First-principles data

We ran DFT-LDA on a neutral N vacancy defect (Vac_N) (site 1 of 4) in ordered Ga0.25Al0.75N (space group Pmc21) (32-atom cell) and found that its calculated largest Eg near the Fermi energy is 2.342 eV and its calculated gap between the highest occupied and lowest unoccupied levels is 0.000 eV. As measured, Ga0.25Al0.75N (alloy, P63mc) has a band gap of 5.2 eV (film, doped, 295 K, photoluminescence).